Calculations on hexagonal Ti₄SiC₂As (No. 187) with PBEsol yield a bulk modulus B of 177 GPa.
Calculations on a nitrogen dopant on a carbon site (site 3 of 5) in rhombohedral W₂TiSi₂C₅ (No. 160) (1-in-20 replacement) with r2SCAN yield a cell length a of 3.142 angstrom, a c-axis lattice parameter of 41.48 angstrom, an average nearest-neighbor distance at the 4-coordinate dopant site of 2.020 angstrom and a relative change in volume per atom of -0.492 %.
Calculations on orthorhombic Hf₄N (No. 65) with r²SCAN+rVV10+SOC yield a formation energy per atom of -0.84 eV per atom.
Calculations on hexagonal Co₄Fe₃Ni (No. 187) with PBEsol yield a volume per atom of 10.6 Å³ per atom.
Calculations on a (1 0 0)-oriented surface of orthorhombic ordered GaP₀.₂As₀.₈ (No. 44) (d_slab = 7.9 Å) with HSE06@PBE yield a calculated direct gap Eg,dir of 1.702 eV. Experiment gives bulk GaP0.2As0.8 (alloy, F-43m) a band gap of 1.62 eV (300 K).
Calculations on TlI-type TlBr with DD-RSH-CAM yield a calculated widest gap in the density of states around EF of 3.049 eV and a calculated HOMO-LUMO energy gap ΔEHL of 3.049 eV. In experiments on TlBr (Pm-3m), the band gap is 2.68 eV.
With r2SCAN, we obtain for a tungsten dopant on a silicon site in zincblende SiC (1-in-27 replacement) (remark: doubtful: the moment doesn't fit the electron count, so bands are partly filled on this k-mesh) a calculated widest gap in the density of states around EF of 1.378 eV and a calculated HOMO-LUMO energy gap ΔEHL of 0.000 eV. As measured, undoped SiC (F-43m) has a band gap of 2.3 eV.
With PBEsol, we obtain for a germanium dopant on a tin site (site 1 of 2) in monoclinic ordered Ba₀.₅Sr₀.₅SnSe₂ (No. 10) (1-in-8 replacement) a cell length a of 7.620 angstrom, a unit-cell edge length b of 4.385 angstrom, a c-axis lattice parameter of 7.555 angstrom, an average nearest-neighbor distance at the 6-coordinate dopant site of 3.083 angstrom and a relative change in volume per atom of 0.147 %.
With r2SCAN, we obtain for a hafnium dopant on a zirconium site in polar orthorhombic ZrO₂ (1-in-8 replacement) a cell length a of 5.279 angstrom, a unit-cell edge length b of 5.068 angstrom, a c-axis lattice parameter of 5.092 angstrom, an average nearest-neighbor distance at the 7-coordinate dopant site of 2.145 angstrom and a relative change in volume per atom of -0.469 %.
Calculations on a niobium dopant on a gallium site (site 2 of 2) in beta-Ga₂Se₃ (No. 9) (1-in-12 replacement) with HSE06 yield a substitution energy of 0.97 eV.
Calculations on Sn substituting for V (10-fold site) in SrV3O7 (Pmmn) (1 in 12) with r2SCAN yield a calculated widest gap in the density of states around EF of 1.377 eV and a calculated HOMO-LUMO energy gap ΔEHL of 1.377 eV.
Calculations on tetragonal Ag₅Cu₃ (No. 107) with PBEsol yield a lowest zone-center optical phonon frequency (negative if imaginary) of 88.64 cm-1.
With LDA, we obtain for a (001)-oriented film of ordered Mg₂In₂.₅Ga₀.₅ (thickness t ≈ 14 Å (ordered-cell indices)) a calculated band gap of 0.00 eV.
Calculations on orthorhombic Fe₂Pd₆Cu (No. 69) with PET-OMat-S (machine-learned potential) yield a bulk modulus B of 148 GPa.
Calculations on Cu substituting for Co (next to 4 Al, 4 Co and 4 Ta) in Ta2Co3Al3 (P-4m2) (1 in 12) with r2SCAN (remark: doubtful: it includes the strain energy of another functional's geometry) yield a substitution energy of 0.10 eV.
With r2SCAN, we obtain for Mg2Y3In (P-3m1) an average DOS within approximately ±0.2 eV of the Fermi level of 0.800 states/eV per atom.
With PET-OMat-S (machine-learned potential), we obtain for a (10-10)-oriented surface of hexagonal TiCoGe (No. 186) (d_slab = 3.4 Å) a surface formation energy of 2.07 J/m2.
Calculations on a neutral scandium-on-yttrium antisite in trigonal YSc₂N₃ (No. 164) (24-atom supercell) with WC yield an average DOS within approximately ±0.4 eV of the Fermi level of 0.041 states/eV per atom.
Calculations on a (0001)-oriented surface of trigonal Mn₂Ga₂Si (No. 164) (d_slab = 10.0 Å) with HSEsol (remark: doubtful: it includes the strain energy of another functional's geometry) yield a surface formation energy of 1.34 J/m2.
Calculations on trigonal PtPdTe₃Se (No. 156) with rVV10 (remark: without LO-TO splitting) yield an ω_max(Γ) of 178 cm-1.
With r2SCAN, we obtain for a neutral tellurium vacancy (next to 3 Cu and 1 Mn) in monoclinic SrCuMnTe₃ (No. 11) (24-atom supercell) an average DOS within approximately ±0.4 eV of the Fermi level of 0.412 states/eV per atom, a spin polarization near the Fermi level of 64.86 %, a net spin magnetisation per cell of 16.7 μ_B and a maximum site-projected spin moment of 4.135 μ_B.
Calculations on a (0 0 1)-oriented surface of cubic SrPdP (No. 198) (d_slab = 6.4 Å) with HSE06 yield an average DOS within approximately ±0.2 eV of the Fermi level of 0.338 states/eV per atom.
With PBEsol, we obtain for a bromine dopant on a selenium site (next to 3 Cr and 1 In) in tetragonal InCr₄CoSe₈ (No. 119) (1-in-16 replacement) an average DOS within approximately ±0.4 eV of the Fermi level of 0.446 states/eV per atom, a spin polarization near the Fermi level of 76.27 %, a net spin magnetisation per cell of 20.43 μ_B and a maximum site-projected spin moment of 2.996 μ_B.
Calculations on a palladium dopant on an aluminum site (12-fold site) in ε-Fe₅Al₈ (1-in-16 replacement) with r2SCAN yield a substitution energy of -0.39 eV.
Calculations on a neutral Ag vacancy (next to 3 Ag and 9 Au) in PdAu7Ag4 (P-1) (24-atom cell, from the pure elements) with SOGGA (remark: doubtful: it includes the strain energy of another functional's geometry) yield an E_form of 1.28 eV.
Calculations on Sc substituting for Mo (site 1 of 2) in Mo2V2S7Se (P3m1) (1 in 6) with rVV10 yield a cell length a of 3.272 angstrom, a c-axis lattice parameter of 24.46 angstrom, an average nearest-neighbor distance at the 6-coordinate dopant site of 2.550 angstrom and a relative change in volume per atom of 1.705 %.
With vdW-DF-cx, we obtain for a tantalum dopant on a calcium site (next to 12 Al, 3 Ca and 1 La) in rhombohedral Ca₃LaAl₈ (No. 160) (16.7% Ta doping) an average DOS within approximately ±0.4 eV of the Fermi level of 0.515 states/eV per atom.
With HSEsol+SOC, we obtain for orthorhombic ordered Hf₂.₅Zr₀.₅GaO (No. 38) an average DOS within approximately ±0.4 eV of the Fermi level of 0.395 states/eV per atom.
With r²SCAN+rVV10, we obtain for a neutral H interstitial in BaSrSe2O6 (R-3) (30-atom cell) a net spin magnetisation per cell of 1 μ_B.
With HSE06, we obtain for monoclinic ordered RbCl₀.₈I₀.₂ (No. 12) a minimum interatomic distance of 3.291 angstrom.
With HSE06, we obtain for a (1 1 0)-oriented surface of monoclinic WPt₃Ni (No. 15) (d_slab = 8.4 Å) a work function of 5.10 eV.
With r2SCAN, we obtain for the (110) surface of IrIn3 (Pnma) (5.5 Å film) a mean distance to the closest neighbouring atom of 2.685 angstrom, a z_max − z_min of the slab's atomic positions of 4.126 angstrom and a minimum interatomic distance of 2.630 angstrom.